DFT results

Q: What does revPBE give for a 2D sheet of Sb4SeSTe4 (remark: doubtful: it includes the strain energy of another functional's geometry)?
A: The formation energy is -0.12 eV atom⁻¹.

Task: estimate the DFT-PBE result for CsH2PO4 in P21/m.
Answer: formation energy -1.86 eV atom⁻¹
Experiment gives it a formation enthalpy of -374 kcal/mol (298 K).

Task: estimate the SevenNet-0 (machine-learned potential) result for ordered Si0.5Ge0.5O2 in C2221.
Answer: formation energy -2.24 eV atom⁻¹

Q: What does DFT-PBE give for a 2D sheet of tin platinum selenide SnPt2Se6?
A: The formation energy is -0.38 eV atom⁻¹.

Task: estimate the DFT-PBEsol result for SrHfO3 in Pnma.
Answer: formation energy -3.47 eV atom⁻¹
Experimentally, it has a formation enthalpy of -426.26 kcal/mol (298 K).

Task: estimate the RPBE result for ZnSiO3 ilmenite (remark: doubtful: it includes the strain energy of another functional's geometry).
Answer: formation energy -1.94 eV atom⁻¹
In experiments on ZnSiO3 (phase not stated), the formation enthalpy is -306.95 kcal/mol (298 K).

Q: What does DFT-PBEsol give for Y2In2Sc4AlGa3N12 in C2 (remark: doubtful: it includes the strain energy of another functional's geometry)?
A: The formation energy is -1.05 eV atom⁻¹.

Q: What does DFT-PBEsol give for a 2D sheet of In5GaTe4Se2?
A: The formation energy is -0.34 eV atom⁻¹.

Task: estimate the DFT-r2SCAN result for NaLiCO3 in C2/m.
Answer: formation energy -1.88 eV atom⁻¹

Task: estimate the r²SCAN+D3(BJ)-ATM result for TiSnGeSiO8 in P1 (remark: doubtful: it includes the strain energy of another functional's geometry).
Answer: formation energy -2.34 eV atom⁻¹

Q: What does optB88-vdW give for MgZnSi2N4 in Pc (remark: doubtful: it includes the strain energy of another functional's geometry)?
A: The formation energy is -1.16 eV atom⁻¹.

Q: What does DFT-r2SCAN give for intermetallic NaAu3 in Fm-3m?
A: The formation energy is -0.17 eV atom⁻¹.

Task: estimate the DFT-PBEsol result for RuB2-type OsB2 (remark: doubtful: it includes the strain energy of another functional's geometry).
Answer: formation energy -0.23 eV atom⁻¹

Q: What does DFT-PBE give for the barium strontium zirconium oxide BaSrZrO4 in Cmcm (remark: doubtful: it includes the strain energy of another functional's geometry)?
A: The formation energy is -3.08 eV atom⁻¹.

Q: What does PET-OMAD-S (machine-learned potential) give for Cd6Se5S in P31m?
A: The formation energy is -0.58 eV atom⁻¹.

Task: estimate the PET-OMat-S+D3(BJ) (machine-learned potential) result for GaTeCl in Pnnm.
Answer: formation energy -0.82 eV atom⁻¹

Task: estimate the DFT-PBE result for a 2D sheet of ordered W0.5Mo0.5Te2 in Pmn21 (1-layer slab) (remark: doubtful: it includes the strain energy of another functional's geometry).
Answer: formation energy -0.18 eV atom⁻¹

Task: estimate the DFT-r2SCAN result for Ag2As2S3Te3 in Cm (remark: doubtful: it includes the strain energy of another functional's geometry).
Answer: formation energy 0.02 eV atom⁻¹

Task: estimate the DFT-PBE result for HfZrGe4Si2O16 in C2/m (remark: doubtful: it includes the strain energy of another functional's geometry).
Answer: formation energy -2.16 eV atom⁻¹

Task: estimate the SevenNet-0+D3(BJ) (machine-learned potential) result for In2SiGeO7 in Imma.
Answer: formation energy -2.01 eV atom⁻¹

Task: estimate the r²SCAN+D3(BJ) result for W3MoS4TeSe3 in Pm.
Answer: formation energy -0.74 eV atom⁻¹

Q: What does SevenNet-0 (machine-learned potential) give for Mg6Cu16Si7-type Hf6Ni16Ge7?
A: The formation energy is -0.61 eV atom⁻¹.

Q: What does PET-OMAD-S (machine-learned potential) give for In2GaP2As in Cm?
A: The formation energy is -0.24 eV atom⁻¹.

Task: estimate the DFT-PBE result for the magnesium scandium hafnium oxide MgSc6HfO12 in C2.
Answer: formation energy -3.30 eV atom⁻¹

Task: estimate the DFT (LDA) result for a 2D sheet of InSbSeSTe (remark: doubtful: it includes the strain energy of another functional's geometry).
Answer: formation energy -0.32 eV atom⁻¹

Q: What does WC give for the potassium gold silicide K3AuSi4 in Pmmn (remark: doubtful: it includes the strain energy of another functional's geometry)?
A: The formation energy is -0.15 eV atom⁻¹.

Q: What does PBE+D3(BJ) give for BiSbTe3 in Cm?
A: The formation energy is -0.18 eV atom⁻¹.

Q: What does RPBE give for a 2D sheet of hafnium tin selenide HfSnSe4 in P2/m (1-layer slab) (remark: doubtful: it includes the strain energy of another functional's geometry)?
A: The formation energy is -0.76 eV atom⁻¹.

Task: estimate the DFT (LDA) result for Na4ZnCdS4 in I222 (remark: doubtful: it includes the strain energy of another functional's geometry).
Answer: formation energy -0.99 eV atom⁻¹

Task: estimate the DFT-PBEsol result for a 2D sheet of W2MoTe4Se2.
Answer: formation energy -0.28 eV atom⁻¹

Task: estimate the PET-MAD-S 1.6 (machine-learned potential) result for B2 PdCu in Pm-3m.
Answer: formation energy -0.13 eV atom⁻¹
Experimentally, it has a formation enthalpy of -25.3 kJ/mol.

Q: What does LAK give for β-Ge3N4 in P63/m (remark: doubtful: it includes the strain energy of another functional's geometry)?
A: The formation energy is -0.16 eV atom⁻¹.
In the lab, Ge3N4 (phase not stated) shows a formation enthalpy of -61.9 kJ/mol (298 K).